Simulation summary

* hexagonal Ti2 Zr1 (101̄1) (#191): LDA work function 4.17 eV
* cubic Au1 N1 Ti3 (110) (#221): r2SCAN work function 3.27 eV
* rock salt columbium carbide (100): PBEsol work function 3.77 eV [experiment: NbC (Fm-3m): work function = 4.02 eV (298 K)]
* orthorhombic B6 Nb2 Ta3 (131) (#65): r2SCAN work function 4.30 eV
* Li3Cu8 (P-1), (1-11) surface: r2SCAN work function 3.20 eV
* orthorhombic Cu1 Ir1 Sc1 (101) (#74): r2SCAN work function 3.32 eV
* tetragonal Al1 Ge1 Nd1 (110) (#109): r2SCAN work function 3.82 eV
* monoclinic niobium diarsenide (NbAs₂) (#12), (201̄) slab: r2SCAN work function 4.99 eV
* tetragonal Ac4 Pb1 Te3 (100) (#139): r2SCAN+rVV10 work function 2.74 eV
* orthorhombic Au3 Cs1 Ga2 (100) (#62): r2SCAN work function 2.78 eV
* ScAu2In (Fm-3m), (111) surface: r2SCAN+rVV10 work function 4.54 eV
* cubic Laves phase LaIr₂ (111): r2SCAN work function 2.83 eV
* ThFe4Co (P-6m2), (11-22) surface: r2SCAN work function 3.68 eV
* orthorhombic Ga2 Rh3 Sc1 (131) (#65): r2SCAN work function 4.52 eV
* cubic Au1 Ir1 Nb6 (210) (#200): r2SCAN work function 4.16 eV
* tetragonal Ru4 Sc3 Ta1 (116) (#139): r2SCAN work function 3.87 eV
* rhombohedral Mo2 Ta1 Ti2 (112̄3) (#166): r2SCAN work function 3.68 eV
* HfRh3B (Pm-3m), (100) surface: r2SCAN+rVV10 work function 3.85 eV
* rhombohedral As1 Lu2 Te1 (101̄7) (#166): r2SCAN+rVV10 work function 3.54 eV
* orthorhombic B2 La1 Ru2 (100) (#70): r2SCAN work function 3.32 eV
* Ti4Nb3Mo2 (P-1), (023) surface: r2SCAN work function 4.52 eV
* hexagonal Ru3 Si2 Y1 (112̄1) (#191): PBEsol work function 4.74 eV
* Ca2PdSi (P21/m), (10-1) surface: r2SCAN work function 1.87 eV
* tetragonal N5 Y4 Zr1 (001) (#87): r2SCAN+rVV10 work function 1.88 eV
* Fe2Co5 (C2/m), (31-1) surface: r2SCAN work function 4.86 eV
* monoclinic Hf4 Ir1 Rh5 (310) (#12): r2SCAN work function 4.22 eV
* hexagonal close-packed titanium (0001): r2SCAN work function 4.53 eV [experiment: work function = 4.6 eV ((0001) face)]
* rhombohedral C3 In2 Ti5 (011̄8) (#166): r2SCAN work function 3.48 eV
* orthorhombic La1 N2 Nb1 (103) (#62): r2SCAN work function 2.93 eV
* tetragonal Bi1 Sn2 Sr5 (112) (#140): PBEsol work function 2.38 eV
* orthorhombic Al1 Co3 Mn2 (110) (#65): r2SCAN work function 4.32 eV
* orthorhombic C1 Sn1 Ta3 (130) (#63): r2SCAN work function 4.18 eV